| compound | symmetry | system | experiment | method | remark | result |
|---|---|---|---|---|---|---|
| S-phase Al₂CuMg | - | (010) face, 4.6 Å film | - | PBE+D3 | doubtful | density of states within about 0.2 eV of the Fermi energy 0.449 states/eV per atom |
| PdS₆Ta₂ | C2/m, no. 12 | two-dimensional crystal, 1 layer | - | DFT-LDA | - | work function Φ 5.87 eV |
| CuTe | Fm3̄m, no. 225 | (110) face, 7.6 Å film | - | DFT (PBE) | - | density of states within about 0.2 eV of the Fermi energy 0.629 states/eV per atom |
| alpha-OSn | P4/nmm, no. 129 | two-dimensional crystal, 3 layers | OSn (P4/nmm): ionisation energy 4.65 eV (film, p-type, measured in air, photoelectron spectroscopy in air) | PBE+rVV10L | - | valence band maximum below the vacuum level 4.36 eV |
| GeSiO4 | I41md | (110) surface, 6.5 Å film | - | DFT (PBEsol) | - | valence band maximum below the vacuum level 8.49 eV |
| BaS₂Sn | P2₁/c, no. 14 | (010) face, 12.1 Å film | - | r2SCAN meta-GGA | - | surface energy 0.25 J m⁻² |
| GaIn₃Se₃Te | P3m1, no. 156 | Hg substitutional on In (HgIn) (next to 1 In and 3 Te), 1 in 12 | - | BLYP+D3(BJ) | - | theoretical HOMO-LUMO energy gap ΔE_HL 0.000 eV |
| GeSiTi₂ | C2/m, no. 12 | - | - | r²SCAN+SOC | - | density of states within about 0.2 eV of the Fermi energy 0.511 states/eV per atom; mean Fermi speed 3.586 10⁵ m/s |
| NbSe₂ | P6₃/mmc, no. 194 | two-dimensional crystal, 2 layers | - | DFT-LDA | - | cleavage energy E_cl 0.38 J m⁻² |
| Se₄TaZr | C2/c, no. 15 | - | - | PBE+D3(BJ) | - | crystallographic density D_x 7.254 g/cm^3; average nearest-neighbor distance ⟨d_NN⟩ 2.615 angstrom; cell parameter a 12.15 angstrom; lattice constant b 7.175 angstrom; lattice parameter c 6.179 angstrom; lattice angle β of the conventional cell 90.28 deg |
| YScGaN3 | P3m1 | Ge substituting for N (next to 3 Ga and 3 Sc), 1 in 12 | - | DFT (PBE) | - | cell parameter a 3.389 angstrom; lattice parameter c 7.925 angstrom; average of the 6 shortest interatomic distances from the doping site 2.564 angstrom; per-atom volume change ΔV/V_0 9.616 % |
| CdHg2Te3 | P3m1 | - | - | r2SCAN meta-GGA | - | cell parameter a 4.651 angstrom; lattice parameter c 11.37 angstrom |
| AsGa₂N | R3m, no. 160 | (112̄0) face, 5.4 Å film | - | DFT (PBEsol) | - | average nearest-neighbor distance ⟨d_NN⟩ 2.040 angstrom; film thickness t from the outermost nuclear positions 4.525 angstrom; minimum nearest-neighbour distance 1.871 angstrom |
| Mo₃Se₈Ta | - | neutral Se vacancy (VSe) (site 4 of 4) in a sheet, 36-atom cell, from the pure elements | - | PET-MAD-S 1.6 (machine-learned potential) | - | defect formation enthalpy ΔH_f 2.92 eV |
| AuLaO₂ | R3̄m, no. 166 | (112̄0) face, 3.9 Å film | - | HSE03 | - | electron affinity χ 1.72 eV |
| SSeZr | P6̄m2, no. 187 | Sb substitutional on Se (SbSe), 1 in 8 | - | GFN1-xTB (tight binding) | doubtful: it relaxed to a cell whose proportions differ from the given one's by over 8% | density of states within about 0.4 eV of the Fermi energy 0.613 states/eV per atom |
| B₂FeNi | Pmn2₁, no. 31 | (010) face, 10.2 Å film | - | BLYP | - | surface energy 1.80 J m⁻² |
| Cs₄SSnTe₃ | R3m, no. 160 | - | - | DFT (PBEsol) | - | reciprocal of the direction-averaged inverse hole effective mass 1.686 m_e; excess enthalpy over a mechanical mixture of P4̄3m Cs₄SnS₄ and P4̄3m Cs₄SnTe₄ 12.38 meV per atom |
| S₃Se | P3₁21, no. 152 | - | - | r²SCAN+D3(BJ) | doubtful: it includes the strain energy of another functional's geometry | formation energy from the elements -0.02 eV/atom |
| fergusonite NbO₄Y | C2/c, no. 15 | - | band gap 4.56 eV (monoclinic fergusonite, powder, 300 K, diffuse reflectance) | optB86b-vdW | - | theoretical VBM–CBM gap 3.65 eV |
| Mo₂SSe₂Te | P3m1, no. 156 | neutral Se vacancy (VSe) (site 2 of 2), 24-atom cell, from the pure elements | - | PBE+D3(BJ) | - | defect formation enthalpy ΔH_f 3.26 eV |
| MoAlGe | P3212 | - | - | DFT (PBEsol) | - | density of states within about 0.4 eV of the Fermi energy 0.477 states/eV per atom |
| Ge₅N₈Sn | Pm, no. 6 | - | - | DFT (PBEsol) | - | mean high-frequency relative permittivity 5.502; isotropically averaged refractive index n(λ → ∞) 2.346 |
| galena (PbS) | Fm3̄m, no. 225 | (001) face, 9.0 Å film | bulk PbS (Fm-3m): band gap 0.41 eV (bulk) | HSE06@PBE | - | theoretical VBM–CBM gap 1.46 eV |
| AsRb₃ | P6₃/mmc, no. 194 | Ge substitutional on As (GeAs), 1 in 6 | - | DFT (PBEsol) | doubtful | density of states within about 0.4 eV of the Fermi energy 0.323 states/eV per atom |
| GeS₄Sn | - | neutral Sn vacancy (VSn) in a sheet, 24-atom cell | - | DFT (PBE) | - | height difference Δz between the highest and lowest atoms 3.323 angstrom; avg. 1NN radial relaxation around the defect (+ outward, − inward) -0.737 angstrom; largest displacement magnitude among host-lattice atoms 1.005 angstrom |
| Ge₂SeTe | R3m, no. 160 | (112̄0) face, 4.0 Å film | - | DFT (PBE) | - | valence band maximum below the vacuum level 4.72 eV |
| Rh2O3 | R-3c | - | - | PET-MAD-S 1.6+D3(BJ) (machine-learned potential) | - | V/N 10.5 Å³ per atom |
| geikielite (MgO₃Ti) | - | (0001) face, 4.7 Å film | - | r2SCAN meta-GGA | - | valence band maximum below the vacuum level 4.25 eV |
| CoCu | C2/m, no. 12 | - | - | MEAM (force field) | - | V/N 11.6 Å³ per atom |
| Al₃CuTi | P3m1, no. 156 | (112̄0) face, 8.3 Å film | - | DFT (PBEsol) | - | theoretical VBM–CBM gap 0.00 eV |
| Al₃GaIn₂P₆ | Cm, no. 8 | - | - | GFN1-xTB (tight binding) | - | V/N 23.0 Å³ per atom |